First-principles data

[r2SCAN+rVV10] monoclinic ordered YTa0.5Nb0.5O4 (space group P2): hole eff. mass (directional harmonic avg.) = 1.819 mₑ
[WC] tetragonal YRe2Ga2C (space group P4/mmm): average DOS within approximately ±0.2 eV of the Fermi level = 0.444 states/eV per atom
[r²SCAN] Lu2BiPO8 (space group C2): V/N = 11.8 Å³/atom
[SOGGA] orthorhombic TaIrCu (space group Imm2): average DOS within approximately ±0.2 eV of the Fermi level = 0.525 states/eV per atom, average electron speed at the Fermi level = 4.662 10⁵ m/s, Drude plasma energy ħω_p averaged over directions = 4.878 eV, product of resistivity and electron mean free path, averaged over directions = 11.02 10⁻¹⁶ Ω m²
[SevenNet-0 (machine-learned potential)] A15 Ti3Hg (space group Pm-3n): V/N = 17.5 Å³/atom; vs measured: volume 17.44 Å³/atom (diffraction)
[HSE06+D3] BiHBr2 (space group P63/mmc) (remark: without LO-TO splitting): ω_max(Γ) = 776 cm-1
[r²SCAN] tetragonal Ca4ZnO5 (space group I4): formation energy from the elements = -2.84 eV atom⁻¹
[r²SCAN] orthorhombic ordered InGaGeTe0.5Se2.5 (space group Amm2) (remark: doubtful: the cell and its end members may not have kept one structure): InGeGaTe3–InGeGaSe3 mixing energy (I4mm endmembers as reference) = -4.801 meV atom⁻¹